DFT results

[DFT-HSE06] CdClO2Sb (C2/m): calculated lowest direct bandgap = 3.278 eV
[DFT-HSE06] orthorhombic copper cadmium germanium sulfide, uniaxial strain ε = -0.8% along [001]: calculated lowest direct bandgap = 1.803 eV, E_strain = 0.100 meV/atom, longitudinal stress in uniaxial tension (+) or compression (−) = -1.157 GPa [experimental value: unstrained Cu2CdGeS4 (orthorhombic wurtzite-like, Pmn21): band gap 2.05 eV (quoted from earlier experiment)]
[r2SCAN0] AlO4W (C2/m): calculated lowest direct bandgap = 3.350 eV
[GW (G₀W₀@HSE06)] CaLa2O6Sn (R-3): calculated lowest direct bandgap = 6.731 eV
[BEEF-vdW] Li6PO5I (F-43m): calculated lowest direct bandgap = 5.370 eV
[DFT-PBEsol] mixed-valence perovskite AuBr3Cs, biaxial ε∥ = -0.8%, (001) plane: calculated lowest direct bandgap = 0.325 eV [experimental value: unstrained AuBr3Cs (distorted perovskite, I4/mmm): optical gap 1.6 eV (optical reflectivity)]
[DFT-HSE06] Mg3N4PbSr (Cm), uniaxial strain ε = +1.5% along [001]: calculated lowest direct bandgap = 1.340 eV
[DFT (LDA)] SeTe2 (P63mc), uniaxial strain ε = -1.5% along [0001]: calculated lowest direct bandgap = 0.511 eV
[rev-vdW-DF2] anatase titanium dioxide (I41/amd): calculated lowest direct bandgap = 2.392 eV [experimental value: smallest direct gap 3.98 eV (anatase, experiment quoted from earlier work)]
[DFT-HSE06] AuGaSe2 (P42/m): calculated lowest direct bandgap = 3.799 eV, median ħω of optical transitions = 6.741 eV
[vdW-DF-cx] BiPSeSr4 (I4mm): calculated lowest direct bandgap = 0.308 eV
[evGW0@r2SCAN] Mg2CdZnTe4 (Cm), -0.5% uniaxial strain along [001]: calculated lowest direct bandgap = 2.787 eV
[DFT-HSE06] S12WY6 (R-3), biaxial ε∥ = -2.4%, (0001) plane: calculated lowest direct bandgap = 1.486 eV, hole conductivity effective mass (directional harmonic mean) = 0.596 m_e, E_strain = 10.87 meV/atom, average in-plane normal stress (+ tensile, − compressive) = -3.092 GPa
[DFT-HSE06] Al2Ga3InN6 (C222): calculated lowest direct bandgap = 3.046 eV
[GLLB-SC] Bi2O6Te (Cmce), biaxial ε∥ = -3%, (100) plane: calculated lowest direct bandgap = 2.845 eV
[LMBJ] C7H9NO6S (P-1): calculated lowest direct bandgap = 3.930 eV
[DD-r2SCANH] orthorhombic-I HfO2 (Pbca), +2% uniaxial strain along [100]: calculated lowest direct bandgap = 6.686 eV [experimental value: unstrained HfO2 (phase not stated): smallest direct gap 5.9 eV]
[r2SCANh] MgHg2Pb2Te5 (Imm2): calculated lowest direct bandgap = 1.319 eV
[rev-vdW-DF2] POI3 (Pmn21): calculated lowest direct bandgap = 1.811 eV
[r2SCAN+D3(BJ)] C5H3At2N (Fmm2): calculated lowest direct bandgap = 3.250 eV
[TASK] C12H24N2Se2 (P-1): calculated lowest direct bandgap = 2.069 eV
[DFT (LDA)] orthorhombic perovskite BTO: calculated lowest direct bandgap = 2.796 eV [experimental value: BaTiO3 (tetragonal, P4mm): smallest direct gap 3.05 eV (single crystal, 298 K, from k^2 extrapolation, optical absorption edge)]
[DFT-HSE06] Ba3Cl14SrZn3 (P31m): calculated lowest direct bandgap = 5.495 eV
[DFT-HSE06] Pb6Cd4Se4TeS5 (Pm): calculated lowest direct bandgap = 1.040 eV
[DD-r2SCANH] LaMg2O6Ta (R-3): calculated lowest direct bandgap = 6.842 eV, median ħω of optical transitions = 11.32 eV
[SCAN+rVV10] Mg2O8Sb2Sr (R-3), biaxial ε∥ = +1.5%, (0001) plane: calculated lowest direct bandgap = 2.543 eV
[DFT-HSE06] AlCuF4 (P-43m), at 4 GPa: calculated lowest direct bandgap = 2.918 eV
[GW (G₀W₀@r2SCAN)] C34H44 (P-1), at 3 GPa: calculated lowest direct bandgap = 2.887 eV
[DFT-HSE06] Mg2SSeTe6Zn6 (Cm), at the lattice parameters of Cd2Zn6SeSTe6: calculated lowest direct bandgap = 2.132 eV
[DFT (LDA)] magnesium indium sulfide (MgIn2S4) (P63mc): calculated lowest direct bandgap = 0.556 eV
[revTPSS] C4H12Br6O4Ta2 (P-1), biaxial ε∥ = -4.5%, (001) plane: calculated lowest direct bandgap = 2.653 eV
[evGW0@PBEsol] N4SiY2Zn (I-42m), at the lattice parameters of ZnY2GeN4: calculated lowest direct bandgap = 2.536 eV